At the r2SCAN+rVV10 level, Cd(NO₃)Br (P2₁, no. 4) shows a density of 4.41 g/cm³ and a cohesive energy of 3.39 eV/atom. At the DD-RSH-CAM with spin-orbit coupling level, GaTeI (P3m1, no. 156) shows a calculated band gap of 1.8 eV. According to DFT (PBEsol), ScPd₂Be₃ (P6/mmm, no. 191) has a density of 6.11 g/cm³ and a states at Fermi level of 0.59 per eV per atom. According to r2SCAN meta-GGA, Li7Ba2Au (R3m) has an energy of formation of -0.1 eV per atom. At the PBEsol with the coupling to phonons level, SrIrPb₃ (I4mm, no. 107) shows a Sommerfeld coefficient γ of 5.63 mJ/(mol K²). At the Boltzmann equation in PET-MAD, on a structure that the potential relaxed and DFT didn't level, orthorhombic antiperovskite Ba₃SiO (temperature: 300) shows a mean lattice thermal conductivity at 300 K by the Boltzmann equation in a learned potential of 1.32 W/(m K), a lattice thermal conductivity in its best direction at 300 K by the Boltzmann equation in a learned potential of 1.51 W/(m K), a lattice thermal conductivity in its worst direction at 300 K by the Boltzmann equation in a learned potential of 1.22 W/(m K), a ratio of the best direction's lattice thermal conductivity to the worst's at 300 K by the Boltzmann equation in a learned potential of 1.24, a mean lattice thermal conductivity with one isotope of each element at 300 K by the Boltzmann equation in a learned potential of 1.32 W/(m K) and a mean width of the phonons, as a share of their frequency, at 300 K by the Boltzmann equation in a learned potential of 5.2 %. Experiment gives Ba3SiO (Pnma) a thermal conductivity of 1 W/(m K) (polycrystal, 87% dense, 300 K, less the electrons' part, laser flash). According to r2SCAN meta-GGA, cubic perovskite CsCaBr3 (Pm-3m) has an electronic permittivity of 2.91. At the r2SCAN meta-GGA level, tetragonal PbTiO₃ (P4mm, no. 99) shows an electronic permittivity of 5.94, a lowest optical vibration at Γ of 99 cm⁻¹ and a highest vibration at Γ, with the longitudinal shift of 860 cm⁻¹. In experiments on PbTiO3 (P4mm), the electronic permittivity is 7 (300 K).